Simulation summary

At the GGA-PBEsol level, MoCo₃Si₂ in #123 (cell parameters taken from MoRu₃Si₂) shows a transverse wave speed c_T in a polycrystalline solid of 2.660 km s⁻¹ and a Debye temperature from elastic constants of 376.8 K.
At the LDA level, SiGe₄C₃ in #121 (under biaxial strain of +4.5% in the (100) plane) shows a calculated bandgap of 0.15 eV.
At the HSE06+D3 level, kawazulite (Bi₂Te₂Se) (-1.5% [1-100] uniaxial strain) shows a calculated bandgap of 0.68 eV. When unstrained Bi2Te2Se (kawazulite, rhombohedral tetradymite-type, R-3m) is measured, the band gap is 0.3 eV (single crystal, 295 K, infrared reflectance with Kramers-Kronig analysis).
According to r²SCAN, Li₂HgSnSSe₃ in #8 has an average volume per atom of 25.3 Å³ per atom.
At the GGA-PBEsol level, Y₄Pt₄GaSn in #83 shows a calculated bandgap of 0.00 eV.
According to r²SCAN, InS in Pnnm (+3% uniaxial strain along [100]) has a m_h* (harmonic average over directions) of 0.653 m0, an E_strained − E_unstrained of 0.681 meV/atom and an axial stress under uniaxial loading (tensile positive) of 0.332 GPa.
According to r²SCAN, HfAg₃ in #129 (cell parameters taken from TiAg₃) has an average nearest-neighbor distance of 2.859 angstrom and an average nearest-neighbor distance at the 12-coordinate Hf site of 2.959 angstrom.
According to optPBE-vdW, W3Ta2MoAl2 in Pm has an average volume per atom of 16.3 Å³ per atom.
At the r²SCAN level, SnInO₄ in #119 ((110)-plane biaxial strain: -3.6%, cell clamped out of plane) shows a calculated bandgap of 0.00 eV.
According to PET-OMat-S (machine-learned potential), La2VNiO6 in R-3 (+1% biaxial strain in the (0001) plane) (remark: not the ground state) has an E_strained − E_unstrained of 2.278 meV/atom and a mean in-plane stress (negative in compression) of 2.984 GPa.
At the HSE06+D3(BJ) level, Hf₂ZrSn₂S₁₀ in #164 shows a calculated bandgap of 1.85 eV.
At the HSE level, WMo₃S₂Te₆ in #44 shows a calculated bandgap of 0.89 eV.
According to HSE, Co₅PdGe₃ in #38 (remark: doubtful) has a ΔH_f of -0.18 eV atom⁻¹.
At the SevenNet-l3i5 (machine-learned potential) level, TiNbMo₃Al₃ in #25 (+3% shear, axes [100] and [001]) shows an E_strained − E_unstrained of 3.288 meV/atom and a shear stress component of 2.182 GPa.
At the r²SCAN+D3(BJ) level, C₆H₁₁F₆N₂P in #14 (at 2 GPa) (remark: doubtful: two programs disagree under rVV10) shows an effective mass of electrons of 3.43 m0.
At the SOGGA11 level, γ′-TiCo₃ (+0.8% [111] uniaxial strain) shows an average volume per atom of 12.4 Å³ per atom. Experiment gives unstrained TiCo3 (Pm-3m) a volume of 11.38 Å³/atom (diffraction).
At the GGA-PBEsol level, W₂Ru₅Ni in #38 (under biaxial strain of -1% in the (001) plane) shows an average volume per atom of 13.3 Å³ per atom.
At the r²SCAN level, Hf₂ZrNi₄Si₄ in #71 (+2% [001] uniaxial strain) shows a DOS within ~0.4 eV of E_F of 0.361 states/eV per atom, an E_strained − E_unstrained of 5.626 meV/atom and an axial stress under uniaxial loading (tensile positive) of 6.077 GPa.
At the rev-vdW-DF2 level, NbSn₂S₆ in #12 (+3% [001] uniaxial strain) shows a DOS within ~0.2 eV of E_F of 0.220 states/eV per atom, an E_strained − E_unstrained of 1.809 meV/atom and an axial stress under uniaxial loading (tensile positive) of 0.941 GPa.
At the WC level, CaSe in Pm-3m shows an average volume per atom of 23.3 Å³ per atom.
At the SevenNet-l3i5 (machine-learned potential) level, Cd2Be2SeTe3 in P3m1 (remark: without LO-TO splitting) shows an ω_max(Γ) of 410 cm⁻¹.
According to DD-RSH-CAM, MgCd₃Te₄ in #25 has a calculated bandgap of 2.05 eV.
According to r²SCAN, RbIrSbO6 in P312 has a ΔH_f of -1.27 eV atom⁻¹.
According to GGA-PBEsol, LuCuCoP2 in I-4m2 (on the lattice of LaCuCoP2) has a DOS within ~0.2 eV of E_F of 0.375 states/eV per atom.
At the r²SCAN level, SnPb₅SeTe₅ in #8 (remark: doubtful) shows a m_h* (harmonic average over directions) of 0.170 m0.
According to HSE, MgCd₂F₆ in #162 has a calculated direct gap E_g,dir of 6.299 eV.
According to GGA-PBEsol, NaAgCdSeS in P3m1 (+3% uniaxial strain along [1-100], other dimensions held) has an E_strained − E_unstrained of 3.731 meV/atom and an axial stress under uniaxial loading (tensile positive) of 2.021 GPa.
According to DD-RSH-CAM, SrCaMg₄O₆ in #12 ((001)-plane biaxial strain: +1.5%, cell clamped out of plane) has a calculated bandgap of 6.35 eV.
At the TPSS level, Hf₂Ni₃Cu₃ in #155 (remark: doubtful: it includes the strain energy of another functional's geometry) shows a ΔH_f of -0.32 eV atom⁻¹.
According to r²SCAN, wurtzite mercury(II) sulfide in #186 has a G_H of 14.71 GPa, a Hill-averaged Young's modulus of 40.68 GPa, a C11 of 78.70 GPa, a C12 of 51.07 GPa, a C13 of 42.45 GPa and a C33 of 89.86 GPa.
At the r²SCAN level, Au in Fm-3m shows a DOS within ~0.2 eV of E_F of 0.271 states/eV per atom, a Fermi velocity averaged over the Fermi surface of 14.25 10⁵ m/s, a G_H of 18.47 GPa, a Hill-averaged Young's modulus of 53.30 GPa, a C11 of 169.7 GPa and a C12 of 147.8 GPa. Measurements on it find a shear modulus of 27 GPa, a Young's modulus of 78 GPa (293 K), a C11 of 192.44 GPa (single crystal, 296.5 K) and a C12 of 162 GPa (cubic, single crystal, 298 K, adiabatic).
According to TASK, FeNiCu₂ in #119 has a DOS within ~0.2 eV of E_F of 0.632 states/eV per atom, a Fermi velocity averaged over the Fermi surface of 3.265 10⁵ m/s, a spin polarization near the Fermi level of -60.18 % and a max. atomic spin moment m_s of 3.324 μ_B.